vanadium dioxide fluoride [Cc] by r2SCAN+rVV10 => V/N 11.6 Å3/atom
ZnRbP [P6₃/mmc] by DFT (r2SCAN) => V/N 26.1 Å3/atom
HfZrN2IBr [P21/m] by DFT (r2SCAN) => V/N 24.0 Å3/atom
Mo₃MgF₂₀ [P1̄] by r2SCAN+U+rVV10 => V/N 13.1 Å3/atom
SnMgRb₂Se₄ [I4̄2m] by r2SCAN+rVV10 => V/N 29.5 Å3/atom
GaHf₃Ge₃SiTe [I4̄m2] by r2SCAN+rVV10 => V/N 18.9 Å3/atom
InTlAuCa [Pmma] by DFT (r2SCAN) => V/N 24.6 Å3/atom
RbBa3NbO6 [R-3c] by DFT (r2SCAN) => V/N 17.9 Å3/atom
Mo₃NaO₂N₂ [P2₁/m] by DFT-PBEsol => V/N 10.1 Å3/atom
lutetium disilicate [P4₁2₁2] by hybrid DFT (HSE06) => V/N 11.8 Å3/atom; vs experimental value: volume = 11.70 Å³/atom (293 K, diffraction)
Al₁₈AsN₁₇ [Pmc2₁] by DFT (r2SCAN) => V/N 10.9 Å3/atom
Au₃AgPd₄Ni₂ [P4mm] by r2SCAN+rVV10 => V/N 14.8 Å3/atom
Be₄CoSi [P6̄m2] by DFT (r2SCAN) => V/N 8.5 Å3/atom
AuLaKAs [P4/mmm] by r2SCAN+rVV10 => V/N 30.9 Å3/atom
CuSiAsS [R3m] by hybrid DFT (HSE06) => V/N 19.3 Å3/atom
Zn₃₁PbTe₃₂ [P4̄3m] by r2SCAN+rVV10 => V/N 28.6 Å3/atom
Sc₃CO₂ [Fddd] by DFT (r2SCAN) => V/N 11.6 Å3/atom
Nb₁₄CsP₇S₁₄ [P6̄] by r2SCAN+rVV10 => V/N 22.8 Å3/atom
ZrNbCoNiSi2 [Pmn21] by DFT (r2SCAN) => V/N 14.0 Å3/atom
RhMg₄LiF₁₂ [I4₁md] by DFT (r2SCAN) => V/N 11.0 Å3/atom
Sn₄Cu₅Sb₂ [P3̄m1] by DFT (r2SCAN) => V/N 19.8 Å3/atom
beryllium difluoride [R3̄m] by r2SCAN+rVV10 => V/N 19.4 Å3/atom; vs experimental value: volume = 19.94 Å³/atom (diffraction)
Zn₃Au₄Cu₄Pt₂₀Ni₁₁ [C2/m] by DFT (r2SCAN) => V/N 13.9 Å3/atom
Fe₃Ca₃SbSi₂O₁₄ [P321] by r2SCAN+U => V/N 12.6 Å3/atom
Ru₄WZrSc₂ [R3̄m] by DFT (r2SCAN) => V/N 16.1 Å3/atom
TiNiAl5 [P4/mmm] by DFT (r2SCAN) => V/N 15.2 Å3/atom
Ni5Pd [Cmmm] by DFT (r2SCAN) => V/N 11.3 Å3/atom
FeRuAl2 [Fm-3m] by DFT (r2SCAN) => V/N 12.9 Å3/atom
Sn₇Ga₃₁MoSb₁₆Te₈Se [Cm] by r2SCAN+rVV10 => V/N 28.9 Å3/atom
MnV4O8(AsO4)3 [P-4] by r2SCAN+rVV10 => V/N 11.5 Å3/atom
Sn2IrO6 [Cmmm] by DFT (r2SCAN) => V/N 11.6 Å3/atom
GaB₃₁N₃₂ [P4̄3m] by DFT (r2SCAN) => V/N 6.0 Å3/atom